Computed values

Q: What does GGA-PBE give for the (100) surface of Ga5P3As2 [I-4m2] (7.9 Å film)?
A: The surface energy σ is 0.65 J/m2.

Q: What does DFT-LDA give for Co1 Ti1 [Pm-3m]?
A: The near-Fermi-level density of states (DOS, window half-width ≈ 0.4 eV) is 1.249 states/eV per atom and the largest atomic spin magnetic moment is 0.000 μB.

Q: What does GLLB-SC give for ordered Ge0.4Si0.6 [C2/m]?
A: The calculated min. direct gap is 0.983 eV.

Task: estimate the GGA-PBEsol result for ordered In0.2Al0.8Sb [R3m].
Answer: calculated min. direct gap 0.831 eV

Q: What does DFT-LDA give for the (001) surface of LiCoAs [P4/nmm] (6.1 Å film)?
A: The work function Φ is 2.94 eV.

Q: What does r²SCAN give for O5 Sc1 Si1 Y1 [C2]?
A: The length of lattice vector a is 14.02 Å, the b-axis lattice constant is 6.570 Å, the lattice parameter c is 10.25 Å and the angle β between the conventional lattice vectors a and c is 121.6 degrees.

Q: What does GGA-PBEsol give for the (11-20) surface plane of Al2 N1 P1 [P3m1] (6.9 Å slab)?
A: The conduction band minimum below the vacuum level is 3.82 eV.

Task: estimate the GGA-PBE result for NbRu2Al [Fm-3m].
Answer: near-Fermi-level density of states (DOS, window half-width ≈ 0.4 eV) 0.115 states/eV per atom

Task: estimate the DFT-LDA result for neutral interstitial Te (Te_i) in Bi3 Ge1 Sb1 Te7 [P3m1] (36-atom supercell, referenced to the pure elements) (remark: doubtful).
Answer: E_form 2.26 eV

Task: estimate the GGA-PBE result for the (0001) surface of SnO2 [P3121] (10.6 Å film).
Answer: surface energy σ 0.46 J/m2

Task: estimate the HSE06@PBE result for the (11-20) surface plane of Ge1 Mg1 N2 [P3m1] (4.8 Å slab).
Answer: calculated band gap 2.02 eV
Measurements on Ge1 Mg1 N2 (Pna21) find a band gap of 4.28 eV (film, optical transmittance).

Q: What does GLLB-SC give for the (10-10) surface plane of ordered Mg0.5Zn0.5Se [P63mc] (7.2 Å slab)?
A: The calculated band gap is 3.08 eV.

Q: What does PET-OMAD-S (machine-learned potential) give for the (010) surface of HfZr3O8 [Immm] (10.4 Å film)?
A: The surface energy σ is 1.18 J/m2.

Q: What does GGA-PBE give for the (010) surface of SiO2 [Pna21] (7.1 Å film)?
A: The calculated band gap is 4.28 eV.
Measurements on bulk SiO2 (amorphous, fused silica) find a band gap of 8.7 eV.

Task: estimate the SevenNet-0 (machine-learned potential) result for the (100) surface plane of Hf1 N6 Ti3 Zr2 [C2/m] (14.0 Å slab).
Answer: surface energy σ 2.18 J/m2

Q: What does GGA-PBE give for a neutral missing Si atom (v_Si) in ordered Sn0.25Si0.25Ge0.5 [R3m] (28-atom supercell, referenced to the pure elements) (remark: doubtful: it includes the strain energy of another functional's geometry)?
A: The E_form is 0.29 eV.

Task: estimate the GGA-PBEsol result for a neutral Li-on-Be antisite (Li_Be) in Be1 Cu1 Ir1 Li1 [F-43m] (32-atom supercell, referenced to the pure elements).
Answer: E_form 1.39 eV

Q: What does GGA-PBEsol give for the (110) surface plane of D03 Fe3Al (8.0 Å slab)?
A: The near-Fermi-level density of states (DOS, window half-width ≈ 0.2 eV) is 0.909 states/eV per atom, the spin polarisation of the electronic states near the Fermi level is -43.44 % and the largest atomic spin magnetic moment is 2.399 μB.

Q: What does GGA-PBE give for the (010) surface plane of ordered CdS0.75Se0.25 [Cm] (6.4 Å slab)?
A: The ionization potential (IP) is 6.00 eV.

Task: estimate the GGA-PBEsol result for Ce1 La1 Ru4 [F-43m].
Answer: near-Fermi-level density of states (DOS, window half-width ≈ 0.4 eV) 1.446 states/eV per atom

Task: estimate the SevenNet-0 (machine-learned potential) result for Al1 In2 O6 Y1 [R3].
Answer: compression modulus 160 GPa

Task: estimate the PET-OMat-S (machine-learned potential) result for a Mn-for-Ti substitution (Mn_Ti) in Mo4 Ta1 Ti1 W2 [R-3m] (1/4 substitution).
Answer: substitution energy 0.97 eV

Q: What does HSE give for In2Al2P3As [Pmm2]?
A: The calculated band gap is 2.06 eV.

Q: What does rVV10 give for orthorhombic PdS2?
A: The volume per atom is 19.8 Å³ per atom.
In experiments on it, the volume is 18.99 Å³/atom (diffraction).

Task: estimate the GGA-PBEsol result for Ni1 Pd2 Pt1 Si4 [Pm].
Answer: near-Fermi-level density of states (DOS, window half-width ≈ 0.4 eV) 0.267 states/eV per atom

Task: estimate the optB88-vdW result for ordered Sn0.5GeSi5.5C [Cm] (remark: doubtful: it includes the strain energy of another functional's geometry).
Answer: ΔEf 0.30 eV per atom

Q: What does PBE0@PBE give for the (0001) surface plane of K3 P1 [P63/mmc] (19.4 Å slab)?
A: The ionization potential (IP) is 2.93 eV.

Q: What does r²SCAN give for Co substituting for Cr in O3-type NaCrS2 [R-3m] (1 in 7)?
A: The calculated largest Eg near the Fermi energy is 1.661 eV and the calculated energy of the lowest unoccupied state relative to the highest occupied state is 1.661 eV.

Q: What does SCAN give for a neutral missing Ga atom (v_Ga) in Ga1 Sb1 [P3m1] (calculated in a cell of 36 atoms) (remark: doubtful)?
A: The net magnetic moment of the simulation cell (spin only) is 0.250 μB and the largest atomic spin magnetic moment is 0.028 μB.

Task: estimate the PBE+D3(BJ) result for the (010) surface of Sr2CuO3 [Immm] (8.0 Å film) (remark: doubtful: it includes the strain energy of another functional's geometry).
Answer: surface energy σ 1.18 J/m2

Q: What does GGA-PBE give for a Zn-for-Si substitution (Zn_Si) in ordered PtGe0.5Si0.5 [Pmc21] (1/8 substitution)?
A: The substitution energy is -0.26 eV.

Q: What does GGA-PBE give for Sb substituting for Sn (site 1 of 2) in Li3Ag3Sn2 [Pmm2] (1 in 8)?
A: The near-Fermi-level density of states (DOS, window half-width ≈ 0.4 eV) is 0.266 states/eV per atom.